Calculated properties

[GGA-PBEsol] ZrTiO₄ (P2₁, monoclinic), (001) surface plane, 10.3 Å thin film: electron affinity = 1.72 eV
[TPSS] AuTlI₄ (P2₁/c, monoclinic), two-dimensional crystal, 2-layer stack: electron affinity = 5.49 eV
[GGA-PBE] beta-NaS, (112̄0) surface plane, 6.8 Å thin film: electron affinity = 2.86 eV
[GGA-PBE] TiSiO₄ (Cmmm, orthorhombic), (100) surface plane, 9.4 Å thin film: electron affinity = 6.72 eV
[r2SCAN meta-GGA] CsYHgSe₃ (Cmcm, orthorhombic), (110) surface plane, 4.1 Å thin film: electron affinity = 2.82 eV
[GGA-PBEsol] AlBN₂ (Cm, monoclinic), (010) surface plane, 8.1 Å thin film: electron affinity = 2.74 eV
[vdW-DF-cx] SnPtS₄ (P2/m, monoclinic), two-dimensional crystal, 2-layer stack: electron affinity = 4.97 eV
[PBE0] CsLiCrO₄ (F4̄3m, cubic), (110) surface plane, 5.8 Å thin film (remark: doubtful): electron affinity = 1.82 eV
[PW91] Pb₅Se₃Te₂ (C2/m, monoclinic), (100) surface plane, 19.4 Å thin film: electron affinity = 4.17 eV
[HSE06@PBE] MgCd₂C₃N₆ (C2/m, monoclinic), (010) surface plane, 10.3 Å thin film: electron affinity = 2.36 eV
[DFT-LDA] Ga₂TeSe (P6₃mc, hexagonal), two-dimensional crystal, 3-layer stack (remark: doubtful): electron affinity = 4.93 eV
[DFT-LDA] 2H-WSSe (P6₃mc, hexagonal), two-dimensional crystal, 2-layer stack (remark: doubtful): electron affinity = 3.59 eV
[PBEsol+D3] beta-InSe (P63/mmc), sheet, 2 layers: electron affinity = 4.48 eV [observed: InSe (layered, R3m): electron affinity 4.45 eV (few layers)]
[r2SCAN meta-GGA] In₂AlSbAs₂ (P3m1, trigonal), (112̄0) surface plane, 8.7 Å thin film: electron affinity = 3.89 eV
[GGA-PBE] SnGe2N4 (P21/m), (010) surface, 8.1 Å film: electron affinity = 5.59 eV
[HSE06@PBE] ZrSnSSe₃ (Cm, monoclinic), two-dimensional crystal, number of layers: 1: electron affinity = 4.86 eV
[HSE06@PBE] wurtzite AlN (P6₃mc, hexagonal), (101̄0) surface plane, 16.3 Å thin film: electron affinity = 2.49 eV [observed: AlN (wurtzite, P63mc): electron affinity 1.9 eV (298 K)]
[r2SCAN meta-GGA] AlBNP (P3m1, trigonal), (112̄0) surface plane, 9.5 Å thin film: electron affinity = 3.24 eV
[PBE0@PBE] GeSiO₄ (P2₁/c, monoclinic), (010) surface plane, 8.7 Å thin film: electron affinity = 4.73 eV
[r2SCAN meta-GGA] rocksalt ScN, (001) surface plane, 4.5 Å thin film: electron affinity = 2.58 eV
[GGA-PBEsol] GeSi₃ (Fmm2, orthorhombic), (100) surface plane, slab thickness 5.8 Å, H-passivated: electron affinity = 3.48 eV
[DFT-LDA] MgCdF₄ (Cmmm, orthorhombic), (100) surface plane, 13.9 Å thin film: electron affinity = 5.55 eV
[DFT-LDA] zincblende GaN (F4̄3m, cubic), (110) surface plane, 8.0 Å thin film: electron affinity = 4.70 eV [observed: GaN (P63mc): electron affinity 4.1 eV]
[r2SCAN meta-GGA] Rb₂SnF₆ (P3̄m1, trigonal), (112̄0) surface plane, 9.3 Å thin film: electron affinity = 2.89 eV
[r2SCAN+rVV10] WMoO₆ (Pmc2₁, orthorhombic), two-dimensional crystal, 2-layer stack (remark: doubtful): electron affinity = 8.14 eV
[PBEsol+D3] CdO (P4₂/mnm, tetragonal), (001) surface plane, 5.4 Å thin film: electron affinity = 4.78 eV
[HSE06@PBE] Ca₂NH (P3̄m1, trigonal), (101̄0) surface plane, 6.0 Å thin film: electron affinity = 1.30 eV
[PBEsol+D3(BJ)] As₄S₃Se₃ (Cm, monoclinic), two-dimensional crystal, 2-layer stack (remark: doubtful): electron affinity = 4.36 eV
[HSE06@PBE] wurtzite ZnO, (101̄0) surface plane, 11.2 Å thin film: electron affinity = 4.76 eV [observed: electron affinity 4.6 eV (single crystal, (10-10) face, sputtered and annealed, extrapolated to time zero after annealing, ARUPS)]
[GGA-PBE] monoclinic Ga₂O₃, (100) surface plane, 11.9 Å thin film: electron affinity = 4.75 eV [observed: electron affinity 4 eV (single crystal, (100) face, photoemission spectroscopy)]
[GGA-PBE] SnGe (F-43m), (110) surface, 11.0 Å film, hydrogen-capped: electron affinity = 4.15 eV
[GGA-PBEsol] hexagonal Li₃P (P6₃/mmc, hexagonal), (101̄0) surface plane, 10.9 Å thin film: electron affinity = 3.44 eV